Computed values

At the DFT-PBEsol level, Ir4ZrGa3 (Im-3m) shows a cell volume per atom of 14.7 Å3/atom. At the DFT (LDA) level, Mo2Se3Te (P3m1) (uniaxial strain ε = -1% along [11-20]) shows a cell volume per atom of 20.4 Å3/atom. According to DFT-PBEsol, LiHfZr2 (Pmm2) has a cell volume per atom of 20.9 Å3/atom. According to PET-OMat-S+D3(BJ) (machine-learned potential), trigonal magnesium bismuthide has a cell volume per atom of 27.2 Å3/atom. According to PET-OMat-S (machine-learned potential), PbCdSeTe (R3m) (P = 2 GPa) has a cell volume per atom of 28.2 Å3/atom. At the PET-OMat-S (machine-learned potential) level, L12 AuCu3 (Pm-3m) (+0.8% biaxial strain in the (001) plane) shows a cell volume per atom of 13.4 Å3/atom. In the lab, unstrained AuCu3 (Pm-3m) shows a volume of 13.08 Å³/atom (diffraction). According to PET-MAD-S 1.6 (machine-learned potential), HfWO5 (Pmn21) ((010)-plane biaxial strain: +1%) has a cell volume per atom of 14.4 Å3/atom. According to r²SCAN+rVV10, BaHfTi2O7 (Imma) (at 4 GPa) has a cell volume per atom of 12.0 Å3/atom. At the MACE-MPA-0 (machine-learned potential) level, brookite titanium dioxide ((001)-plane biaxial strain: -1.2%) shows a cell volume per atom of 10.9 Å3/atom. Measurements on unstrained TiO2 (Pbca) find a volume of 10.72 Å³/atom (diffraction). At the DFT-PBE level, FePb2TaS6 (Fm-3m) shows a cell volume per atom of 21.8 Å3/atom. According to revPBE, RuFeSi4 (R-3m) has a cell volume per atom of 14.3 Å3/atom. At the DFT-PBEsol level, WTiO4 (Cmmm) (P = 7.5 GPa) shows a cell volume per atom of 10.5 Å3/atom. At the DFT (LDA) level, Pb3C2Ge (P3m1) shows a cell volume per atom of 20.9 Å3/atom. At the PET-OMAD-S (machine-learned potential) level, InGa2B2P5 (I-4m2) (+0.5% biaxial strain in the (001) plane) shows a cell volume per atom of 17.3 Å3/atom. According to PET-MAD-S 1.6+D3(BJ) (machine-learned potential), zinc selenide (P63mc) has a cell volume per atom of 22.3 Å3/atom. In experiments on ZnSe (F-43m), the volume is 22.76 Å³/atom (diffraction). At the rigid-ion Morse (force field) level, GeSi2O6 (C222) ((010)-plane biaxial strain: +2%) shows a cell volume per atom of 15.1 Å3/atom. According to DFT-PBE, Sn3SeTe2 (P-3m1) has a cell volume per atom of 31.0 Å3/atom. According to PET-OMAD-S (machine-learned potential), CdZnO2 (P3m1) has a cell volume per atom of 13.8 Å3/atom. According to AM05, ilmenite-type lithium niobate (R-3) has a cell volume per atom of 11.4 Å3/atom. In experiments on LiNbO3 (R-3), the volume is 11.26 Å³/atom (diffraction). According to DFT-PBEsol, CaNi2Si2 (I4/mmm) has a cell volume per atom of 14.9 Å3/atom. According to DFT-PBEsol, LaSiGeTaO8 (I-4m2) has a cell volume per atom of 12.3 Å3/atom. At the DFT-r2SCAN level, HgPbO3 (R32) ((0001)-plane biaxial strain: +1%) shows a cell volume per atom of 14.8 Å3/atom. At the MACE-MPA-0 (machine-learned potential) level, Mo2Ir (Fm-3m) shows a cell volume per atom of 17.9 Å3/atom. At the rigid-ion Morse (force field) level, monoclinic zirconia (P21/c) shows a cell volume per atom of 11.8 Å3/atom. Measurements on it find a volume of 11.70 Å³/atom (diffraction). According to MACE-MPA-0 (machine-learned potential), Ga2NAs (P3m1) has a cell volume per atom of 17.3 Å3/atom. According to PET-OMat-S+D3(BJ) (machine-learned potential), CsCu2Cl3 (Cmcm) ((001)-plane biaxial strain: -0.8%) has a cell volume per atom of 25.1 Å3/atom. Measurements on unstrained CsCu2Cl3 (Cmcm) find a volume of 26.35 Å³/atom (diffraction). At the PET-OMAD-S (machine-learned potential) level, 6H-Ba4Ta2O9 (P63/m) ((0001)-plane biaxial strain: +1.2%) shows a cell volume per atom of 17.8 Å3/atom. Experiment gives unstrained Ba4Ta2O9 (P63/m) a volume of 17.83 Å³/atom (diffraction). At the rSCAN level, rock-salt lanthanum monoxide shows a cell volume per atom of 17.0 Å3/atom. At the DFT-PBEsol level, PbRuO3 (I4/mcm) shows a cell volume per atom of 12.1 Å3/atom. At the PW91 level, beta-tin (I41/amd) shows a cell volume per atom of 28.9 Å3/atom. When Sn (I41/amd) is measured, the volume is 27.06 Å³/atom (298 K, diffraction). According to PET-MAD-S 1.6 (machine-learned potential), Ga2Al3P2As3 (Imm2) has a cell volume per atom of 21.9 Å3/atom. At the DFT-PBEsol level, AuTe2I (Pmma) ((001)-plane biaxial strain: -3%) shows a cell volume per atom of 29.1 Å3/atom. When unstrained AuTe2I (Pmma) is measured, the volume is 30.24 Å³/atom (diffraction).